We ran HSE06 on Cd4PbSTe4 [No. 160] (constrained to the Cd4HgSTe4 lattice) and found that its calculated band gap is 1.34 eV. When Ti2CSi [P63/mmc] (+0.5% biaxial strain in the (0001) plane) is calculated with SCAN (remark: doubtful), the density of states N(E) averaged over approximately EF ± 0.2 eV is 0.375 states/eV per atom. When AlMo4 [No. 87] is calculated with LDA, the density of states N(E) averaged over approximately EF ± 0.2 eV is 0.571 states/eV per atom. We ran r2SCAN+D3(BJ)-ATM on double perovskite Ca3WO6 (biaxially strained by -1.2% in the (100) plane) and found that its total energy per atom referenced to zero strain is 2.930 meV/atom and its direction-averaged in-plane stress σip (positive for tension) is -3.088 GPa. When K2Li2ThO4 [No. 12] is calculated with PET-MAD-S 1.6 (machine-learned potential), the volume per atom is 16.1 Å³/atom. When chalcopyrite CuGaSe2 is calculated with r2SCAN0, the calculated Eg (direct) is 2.247 eV. When it is measured, the band gap is 1.7 eV (chalcopyrite). When Nb4WCN4 [No. 187] is calculated with PBEsol+DMFT, the largest long-lived d-shell local moment in the paramagnetic state is 0.075 μ_B, the maximum instantaneous local moment of a d shell is 1.621 μ_B and the m*/m_band is 1.060. When MgCu2In2S5 [No. 8] (biaxially strained by +1.5% in the (010) plane) is calculated with HSE03, the calculated Eg (direct) is 1.002 eV, the total energy per atom referenced to zero strain is 3.457 meV/atom and the direction-averaged in-plane stress σip (positive for tension) is 1.680 GPa. When delafossite AgAlO2 [R-3m] is calculated with r²SCAN (remark: without LO-TO splitting), the ω_max(Γ) is 712 cm^-1. In experiments on AgAlO2 (R-3m), the highest zone-centre phonon is 711 cm⁻¹ (3-layer polytype, powder, Raman). When V4NiZn [P4/mmm] is calculated with r²SCAN, the heat of formation is -0.09 eV per atom. We ran r2SCAN+D3(BJ) on ordered Mg0.25Zn0.75S0.5Se0.5 [No. 160] (-1% [0001] uniaxial strain) and found that its volume per atom is 21.5 Å³/atom. When TiRuIrSn [No. 119] is calculated with LAK, the heat of formation is -0.62 eV per atom. We ran r²SCAN on chalcopyrite MgSnAs2 and found that its heat of formation is -0.42 eV per atom. We ran GGA-PBEsol on CsRbCd2P2 [P4mm] (-1.6% biaxial strain in the (001) plane) and found that its total energy per atom referenced to zero strain is 3.052 meV/atom and its direction-averaged in-plane stress σip (positive for tension) is -1.114 GPa. We ran PET-OMat-S+D3(BJ) (machine-learned potential) on Cs2NaInI4 [No. 10] and found that its volume per atom is 46.0 Å³/atom. When KBaLaWO6 [No. 216] is calculated with PET-OMAD-S (machine-learned potential), the volume per atom is 15.9 Å³/atom. When β-BeO (+2% uniaxial deformation along [110], cell otherwise fixed) is calculated with r²SCAN, the total energy per atom referenced to zero strain is 3.461 meV/atom and the axial stress under uniaxial loading (tensile positive) is 7.717 GPa. We ran GGA-PBEsol on Al6P3SbAs2 [No. 8] (remark: doubtful) and found that its εs is 11.6. When Sr2MnSnO6 [No. 87] is calculated with HSE06, the softest optical mode frequency at q = 0 (negative if unstable) is 16.49 cm^-1. When Sr3Lu4O9 [No. 146] is calculated with r2SCAN+D3(BJ), the electron effective mass is 0.42 m₀. When Ta4Cr3 [P6/mmm] (+3.6% uniaxial strain along [0001]) is calculated with r²SCAN (remark: without LO-TO splitting), the ω_max(Γ) is 311 cm^-1. When BeZnGeTe4 [No. 82] is calculated with WC, the heat of formation is -0.20 eV per atom. When ordered Mn3Al0.5Ga0.5N [No. 225] is calculated with PBEsol+DMFT, the calculated band gap is 0.00 eV. We ran MACE-MPA-0 (machine-learned potential) on MgZnSe2 [P3m1] and found that its heat of formation is -0.98 eV per atom. We ran GAM on YScW10 [No. 12] and found that its heat of formation is 0.34 eV per atom. When LaSc2Ga3 [No. 123] (biaxially strained by -1.6% in the (001) plane) is calculated with GGA-PBEsol, the calculated band gap is 0.00 eV. When VPt [P4/mmm] (+4.5% biaxial strain in the (100) plane) is calculated with HSE12s, the calculated band gap is 0.00 eV. When AgCuGa2O4 [No. 187] is calculated with PBEsol+U, the volume per atom is 11.5 Å³/atom. When Sc3FeO [No. 221] is calculated with r²SCAN, the volume per atom is 16.5 Å³/atom. When PbGaAlS4 [P4/nbm] is calculated with CAM-B3LYP, the volume per atom is 24.2 Å³/atom. We ran GGA-PBEsol on CaAgZn2 [No. 166] and found that its density of states N(E) averaged over approximately EF ± 0.2 eV is 0.447 states/eV per atom, its average Fermi velocity is 7.764 10⁵ m/s, its G_VRH is 20.94 GPa, its Hill-averaged Young's modulus is 54.64 GPa, its elastic stiffness coefficient c11 is 123.2 GPa and its elastic stiffness coefficient c12 is 57.17 GPa. When In2Te [No. 63] (biaxially strained by +2% in the (100) plane) is calculated with PET-OMAD-S (machine-learned potential), the volume per atom is 29.7 Å³/atom.